Crystal	Symmetry	System	Method	Remark	Result	measured
RbAlSbH (11-20)	#160	d_slab = 17.5 Å	TASK	-	electron affinity 1.58 eV	-
ilmenite-type zinc metastannate	#148	Ta replacing Sn, Ta doping level: 7.14%	r²SCAN+SOC	-	calculated widest gap near the Fermi level 2.249 eV; calculated gap between filled and empty levels 0.000 eV	undoped ZnSnO3 (R-3): band gap = 3.7 eV (powder, optical absorption)
Ba2MgBi2	Cmc21	(100) surface, 5.0 Å film	MS-PBEl	-	ionization potential 2.61 eV	-
V3Mn2Al2 (10-11)	#166	d_slab = 7.0 Å	r²SCAN	doubtful	magnetic moment 0.61 μB/atom	-
Sc2In3GaN6 (100)	#12	d_slab = 9.6 Å	GGA-PBEsol	-	surface energy 1.84 J/m2	-
ordered ZrS0.5Se1.5	-	free-standing 2D crystal	GGA-PBEsol	-	calculated widest gap near the Fermi level 0.371 eV; calculated gap between filled and empty levels 0.371 eV	-
ordered In0.5Ga0.5Se	#156	-	rev-vdW-DF2	doubtful: the gap is so narrow that the bands may be inverted	hole mass (harmonic mean over directions) 0.080 m_e	-
MgCd3SSe3 (010)	#8	d_slab = 4.2 Å	GGA-PBEsol	-	electron affinity 3.67 eV	-
L12 TiAl3	Pm-3m	(111) surface, 9.1 Å film	GGA-PBEsol	-	density of states within about 0.2 eV of the Fermi level 0.422 states/eV per atom	-
In2AlTe4	#121	-	r²SCAN	doubtful: it relaxed to a cell whose proportions differ from the given one's by over 8%; without LO-TO splitting	highest zone-center phonon 319 cm-1	-
ThCuPO (100)	#129	d_slab = 5.8 Å	HSE	doubtful: it includes the strain energy of another functional's geometry	surface energy 1.64 J/m2	-
Sr2PdAl	R3m	neutral Al-on-Pd antisite, 28-atom cell, from the pure elements	SOGGA11	doubtful: it includes the strain energy of another functional's geometry	formation energy 1.09 eV	-
Ca3Ni2Ga3 (010)	#12	d_slab = 4.1 Å	HSE	doubtful	density of states within about 0.2 eV of the Fermi level 0.547 states/eV per atom	-
Ga5P2As2Sb (100)	#5	d_slab = 17.9 Å	PBEsol+D3(BJ)	-	electron affinity 3.64 eV	-
In2AlP3	Cm	(010) surface, 12.2 Å film	r²SCAN	-	calculated smallest direct gap 1.837 eV	-
YAgSe2	#113	-	MACE-MPA-0 (machine-learned potential)	-	formation energy -1.24 eV/atom	-
BaCu3InS4	#40	Bi replacing S (site 1 of 3), sublattice concentration 1/16	HSE	-	calculated widest gap near the Fermi level 1.285 eV; calculated gap between filled and empty levels 0.000 eV	undoped BaCu3InS4 (Ama2): band gap = 2.02 eV (UV-vis diffuse reflectance)
YRhAl4Ge2	#166	neutral Ge vacancy, 32-atom host supercell	r²SCAN	-	density of states within about 0.4 eV of the Fermi level 0.276 states/eV per atom	-
Zr4WGe3	#140	-	HSE	-	calculated band gap 0.00 eV	-
Hf5Ru4Zn	P4/mmm	(110) surface, 9.1 Å film	GGA-PBEsol	-	work function 4.42 eV	-
PtNiAgAl3 (11-20)	#156	d_slab = 4.3 Å	r²SCAN	-	mean distance to the nearest neighbour 2.461 Å; distance between the film's outermost nuclei 3.009 Å; shortest distance between two atoms 2.348 Å	-
KCrOsO6 (11-20)	#149	d_slab = 7.6 Å	HSE	not the ground state; doubtful: this k-mesh is coarse for a metal	ionization potential 6.51 eV	-
epsilon-Au3In (001)	-	d_slab = 10.3 Å	optB88-vdW	-	work function 5.15 eV	-
Ti6RhCu	#69	Ag replacing Cu, sublattice concentration 1/4	optB88-vdW	doubtful: it includes the strain energy of another functional's geometry	substitution energy 0.44 eV	-
Mn3Al3SiGe2	#42	-	r²SCAN	-	mean distance from Ge to its 14 nearest neighbours 2.710 Å	-
rock-salt AgCl	Fm-3m	(001) surface, 8.2 Å film	MACE-MPA-0 (machine-learned potential)	-	surface energy 0.15 J/m2	-
CdZn4S3Te2 (010)	#44	d_slab = 6.1 Å	HISS+SOC	-	ionization potential 5.45 eV	-
double perovskite La2FeCoO6 (11-20)	#148	d_slab = 8.2 Å	HSE	-	calculated band gap 2.43 eV	-
CoGa2 (010)	#63	d_slab = 12.6 Å	DFT-LDA	-	density of states within about 0.2 eV of the Fermi level 0.442 states/eV per atom	-
NaSrTa2O6	#65	neutral O vacancy (site 2 of 3), 30-atom host supercell	r²SCAN	-	mean outward shift of the defect site's first shell of neighbours -0.052 Å; largest shift of a host atom 0.173 Å	-
Mg2FePd9	#123	neutral antisite Fe on the Pd sublattice (site 1 of 4), 48-atom host supercell	r²SCAN	-	density of states within about 0.4 eV of the Fermi level 0.737 states/eV per atom; spin polarisation near the Fermi level -19.35 %; net spin moment of the cell 21.83 μB; largest spin moment on one atom 3.513 μB	-
Mg2LaSi2	#123	neutral Si vacancy, 40-atom host supercell	r²SCAN+SOC	-	density of states within about 0.4 eV of the Fermi level 0.311 states/eV per atom	-